Calculated properties

Compound	Symmetry	Case	lab value	Theory	Remark	Result
TiSi$_{2}$C$_{3}$	No. 156	-2% uniaxial strain along [0001]	-	evGW0@r2SCAN	-	computed smallest valence-to-conduction band gap at the same k-point 1.976 eV
AlIrOsZr	No. 216	-	-	B3LYP	-	computed smallest valence-to-conduction band gap at the same k-point 1.311 eV
GeSiC$_{2}$	No. 187	+1% uniaxial strain along [11-20], other dimensions held	-	LMBJ	-	computed smallest valence-to-conduction band gap at the same k-point 2.261 eV
MgCdSSe	No. 160	-	-	r2SCAN+rVV10+SOC	-	computed smallest valence-to-conduction band gap at the same k-point 1.564 eV
indium tantalate	No. 65	+4.5% biaxial strain in the (001) plane	-	HSE06	-	computed smallest valence-to-conduction band gap at the same k-point 3.789 eV; elastic strain energy 47.40 meV per atom; average of the two in-plane principal stresses (tension taken as positive) 13.04 GPa
ScBa2TaO6	Amm2	on the lattice of ScPb2TaO6	unstrained ScBa2TaO6 (Fm-3m): band gap = 4.66 eV (powder, diffuse reflectance)	HSE06	-	computed smallest valence-to-conduction band gap at the same k-point 3.043 eV
Sr$_{2}$Ca$_{2}$SbBiO	No. 107	+2% uniaxial strain along [001]	-	rev-vdW-DF2	-	computed smallest valence-to-conduction band gap at the same k-point 0.828 eV
cinnabar (mercury sulfide)	-	-	band gap = 2.0 eV	MS-B86bl	doubtful: it relaxed to a cell whose proportions differ from the given one's by over 8%	computed smallest valence-to-conduction band gap at the same k-point 2.732 eV
Ga3BP4	R3m	+2% uniaxial strain along [0001]	-	WC	-	computed smallest valence-to-conduction band gap at the same k-point 0.807 eV
C40 chromium disilicide	-	at 5 GPa	CrSi2 (P6222) at ambient pressure: smallest direct gap = 0.67 eV (optical absorption)	GW (G₀W₀@r2SCAN)	-	computed smallest valence-to-conduction band gap at the same k-point 0.843 eV
HgMg$_{3}$S$_{4}$	No. 65	+5.4% shear strain between [100] and [010]	-	AM05	-	computed smallest valence-to-conduction band gap at the same k-point 0.421 eV
BiSO$_{3}$F	No. 11	-	-	PBEsol	-	computed smallest valence-to-conduction band gap at the same k-point 3.122 eV
Cs2HfCl4Br2	C2/m	-	-	HSE06	-	computed smallest valence-to-conduction band gap at the same k-point 5.091 eV
Te$_{2}$Se	No. 186	at 3 GPa	-	HSE06+D3(BJ)	-	computed smallest valence-to-conduction band gap at the same k-point 0.588 eV
NbBiBa$_{2}$O$_{6}$	No. 12	+0.8% uniaxial strain along [001]	NbBiBa2O6 (double perovskite, R-3): smallest direct gap = 3.24 eV (film, UV-vis transmission and reflection)	GW (G₀W₀@r2SCAN)	-	computed smallest valence-to-conduction band gap at the same k-point 3.000 eV
Al$_{4}$P$_{3}$Sb	No. 121	-	-	HSE06	-	computed smallest valence-to-conduction band gap at the same k-point 1.836 eV
YAlO3	P3m1	-3% biaxial strain in the (0001) plane	-	HSE06	-	computed smallest valence-to-conduction band gap at the same k-point 5.124 eV
ScSbS$_{2}$F$_{2}$	No. 31	-	-	rVV10	-	computed smallest valence-to-conduction band gap at the same k-point 2.495 eV
ScBaSiF	No. 129	+0.75% biaxial strain in the (100) plane	-	GW (G₀W₀@r2SCAN)	-	computed smallest valence-to-conduction band gap at the same k-point 1.727 eV
ZnIn2SiO6	R3	-	-	r2SCAN+D3(BJ)	-	computed smallest valence-to-conduction band gap at the same k-point 2.737 eV
Ca$_{2}$NaRbP$_{2}$	No. 99	-	-	r2SCAN	-	computed smallest valence-to-conduction band gap at the same k-point 1.552 eV
AlGaSrS$_{4}$	No. 125	-	-	PBEsol	-	computed smallest valence-to-conduction band gap at the same k-point 2.784 eV
Al$_{5}$C$_{3}$N	No. 186	+2% biaxial strain in the (0001) plane, other dimensions held	-	r2SCAN+rVV10	-	computed smallest valence-to-conduction band gap at the same k-point 1.884 eV
Mg2ZnCdSe4	Cm	+1% biaxial strain in the (010) plane	-	HSE06	-	computed smallest valence-to-conduction band gap at the same k-point 2.486 eV